Calculated properties

In6P5As (R3) by GFN1-xTB (tight binding) (remark: without LO-TO splitting) -> ω_max(Γ) 340 1/cm
ordered In0.2Sc0.8N (I4/m, no. 87) by GGA-PBEsol -> static relative permittivity 42.9
2H-SnS2 (P-3m1, no. 164), -1% biaxial strain in the (0001) plane by PBE+D3(BJ) -> cell volume per atom 22.2 A^3/atom
HfTiN2 (P-3m1) by GGA-PBE (remark: doubtful) -> mean density of states in a window of roughly ±0.2 eV centred on E_F 0.347 states/eV per atom
SnSi4C (Cm) by MACE-MPA-0 (machine-learned potential) (remark: without LO-TO splitting) -> ω_max(Γ) 706 1/cm
CaF2 (Pnma, no. 62), -3% uniaxial strain along [010], other dimensions held by PET-OMat-S (machine-learned potential) -> total energy per atom referenced to zero strain 3.998 meV atom⁻¹, uniaxial stress (+ tensile, − compressive) -3.396 GPa
InGa3N3As (P3m1, no. 156) by GFN1-xTB (tight binding) -> G_H 32.39 GPa, Young's modulus (Voigt–Reuss–Hill average) 85.40 GPa, single-crystal elastic constant C11 122.2 GPa, single-crystal elastic constant C12 52.48 GPa, single-crystal elastic constant C13 51.39 GPa, single-crystal elastic constant C33 153.9 GPa
CaIn2C2 (P2/m, no. 10) by GGA-PBEsol -> cell volume per atom 17.6 A^3/atom
Co3Pt2Ni3 (P-4m2, no. 115), +1% biaxial strain in the (001) plane by GGA-PBEsol -> lattice strain perpendicular to the (001) planes -1.134 %
fcc Ir (Fm-3m) by PET-MAD-S 1.6 (machine-learned potential) -> cell volume per atom 14.3 A^3/atom [experiment: volume 14.15 Å³/atom (diffraction)]
α-GaPO4 (P3_121, no. 152), at 16 GPa by HSEsol -> theoretical energy band gap 7.07 eV [experiment: GaPO4 (P3121) at ambient pressure: band gap 7.1 eV]
ordered W0.5Mo0.5O3, free-standing 2D crystal, -2.4% biaxial strain in its plane by GGA-PBE -> average nearest-neighbor distance 1.789 angstrom, separation of the outermost nuclei along the surface normal 6.748 angstrom, distance from tungsten to the furthest atom in its first coordination sphere 1.914 angstrom